DFT results

| Compound | Space group | System | Functional | Remark | Atomic volume [Å³/atom] | lab value |
|---|---|---|---|---|---|---|
| Ge3Si11 | R3m | +2.4% uniaxial strain along [1-100] | Tersoff (force field) | - | 20.8 | - |
| TiSnS2Se2 | Pm | under an applied pressure of 6 GPa | r²SCAN+D3(BJ) | - | 20.2 | - |
| SrPtP | P-6m2 | - | r²SCAN | - | 22.0 | - |
| Zr2TiSSe5 | Cm | under an applied pressure of 0.5 GPa | BEEF-vdW | - | 25.1 | - |
| Ba2AuAl2 | R-3m | - | HSE | - | 35.5 | - |
| PtPb2 | Fm-3m | - | HSE | - | 25.5 | - |
| RbKCa2As2 | P4mm | - | HSE | - | 34.5 | - |
| YSbSe | I4/mmm | - | r²SCAN-L | - | 25.4 | - |
| TaS2 (tantalum disulphide) | R-3m | - | HSE06+D3(BJ) | - | 18.4 | TaS2 (Fmm2): volume 35.06 Å³/atom (diffraction) |
| CaYGaSi | Amm2 | - | PET-MAD-S 1.6 (machine-learned potential) | - | 23.8 | - |
| Mg2CdTeSe2 | Cc | - | DFT-LDA | - | 28.1 | - |
| LaC3O6H3 | R3m | - | GGA-PBEsol | - | 10.5 | - |
| Sr3Bi2Se6 | R-3m | -0.5% uniaxial deformation along [1-100] | rVV10 | - | 30.6 | - |
| NbMoS3Se | P3m1 | - | GFN1-xTB (tight binding) | doubtful: it relaxed to a cell whose proportions differ from the given one's by over 8% | 17.3 | - |
| FrCu3S2 | P-3m1 | - | TM | - | 26.5 | - |
| MgSiPAs | I212121 | - | WC | - | 22.0 | - |
| NaLiAu2Pb2Te4 | P2 | -3% uniaxial strain along [100] | GGA-PBEsol | - | 29.1 | - |
| LiFeF4 | Cmmm | -0.8% uniaxial deformation along [100] | GGA-PBEsol | - | 10.9 | - |
| Li3N | Pm-3m | -2% uniaxial strain along [001] | BEEF-vdW | - | 14.2 | unstrained Li3N (P6/mmm): volume 11.36 Å³/atom (diffraction) |
| zinc-blende SiGe | F-43m | - | GGA-PBEsol | - | 21.2 | - |
| LaCu2InO4 | P-3m1 | -1.5% biaxial strain in the (0001) plane | r²SCAN | - | 15.7 | - |
| MgCdSe2 | P-4m2 | - | LAK | - | 28.4 | - |
| Au2HgSnSeTe3 | Cm | - | r²SCAN | doubtful: this method may have relaxed the cell to another structure than the given one | 31.6 | - |
| RhPd5 | P4/mmm | -3% biaxial strain in the (100) plane | rev-vdW-DF2 | - | 14.4 | - |